Calculated properties

AgAsSe<sub>2</sub> (R-3m, No. 166); LDA (VWN); average band velocity magnitude at E<sub>F</sub>: 5.329 10⁵ m/s
Ge<sub>2</sub>SiN<sub>4</sub> (Pm, No. 6), (001) in-plane biaxial strain of +2%; PBE+D3(BJ); reciprocal of the direction-averaged inverse hole effective mass: 1.364 m_0
ordered TiSi<sub>0.5</sub>Ge<sub>0.5</sub> (C2/m, No. 12), (001) in-plane biaxial strain of +1.2%; PET-MAD-S 1.6 (machine-learned potential); volume per atom: 15.4 Å3/atom
Ba<sub>2</sub>PbSn<sub>3</sub>O<sub>9</sub> (P4/mmm, No. 123); GGA-PBE; volume per atom: 14.4 Å3/atom
TaMo (Cmmm); GGA-PBE; unit-cell parameter a: 3.238 Å; unit cell dimension b: 4.660 Å; c lattice constant: 4.480 Å; D<sub>calc</sub>: 13.60 g/cc; average nearest-neighbor distance: 2.764 Å; min. Mo–1NN distance: 2.764 Å
ordered InP<sub>0.25</sub>As<sub>0.75</sub> (P-43m, No. 215); GGA-PBEsol (remark: without LO-TO splitting); highest phonon wavenumber at q = 0 (without LO–TO splitting): 294 cm-1
alpha-quartz SiO2 (P3221), +1% biaxial strain in the (0001) plane; GGA-PBEsol; volume per atom: 13.1 Å3/atom; vs experiment: unstrained SiO2 (P3121): volume 12.56 Å³/atom (diffraction)
ScYAl<sub>2</sub>O<sub>6</sub> (R32, No. 155); SevenNet-l3i5 (machine-learned potential) (remark: without LO-TO splitting); highest phonon wavenumber at q = 0 (without LO–TO splitting): 734 cm-1
LiCrS2 (C2/m); GGA-PBEsol; reciprocal of the direction-averaged inverse hole effective mass: 1.528 m_0; Hill shear modulus: 45.17 GPa; E<sub>VRH</sub>: 110.6 GPa; maximum spin magnetic moment on a single atom: 2.656 Bohr magnetons; VRH Poisson's ratio: 0.225; polycrystalline longitudinal elastic wave velocity v<sub>l</sub>: 6.094 km s⁻¹; vs experiment: LiCrS2 (P-3m1): ordered moment 2.26 μB (for Cr, by neutron scattering)
HfTiO4 (P21), -1% uniaxial strain along [100]; GGA-PBE; volume per atom: 10.7 Å3/atom
HgZn<sub>3</sub>Se<sub>2</sub>Te<sub>2</sub> (P3m1, No. 156), (0001) in-plane biaxial strain of +3%; HSE06+D3(BJ); calculated E<sub>g</sub> (direct): 0.537 eV
CaAg2GeO4 (I-42m); LDA; volume per atom: 14.6 Å3/atom
Mn2SSe (P-6m2), at 4 GPa; GGA-PBEsol; unit-cell parameter a: 3.223 Å; c lattice constant: 5.865 Å; D<sub>calc</sub>: 6.952 g/cc; average nearest-neighbor distance: 2.340 Å; mean distance d<sub>avg</sub> of the 7 nearest atoms from the Mn site: 2.423 Å
Na4PbCTe (R3m); WC; ΔE<sub>f</sub>: 0.12 eV per atom
ScGaO3 (R-3); GGA-PBE; ΔE<sub>f</sub>: -2.63 eV per atom
Pb<sub>2</sub>In<sub>2</sub>O<sub>5</sub> (Ima2, No. 46); GGA-PBEsol; calculated E<sub>g</sub> (direct): 1.144 eV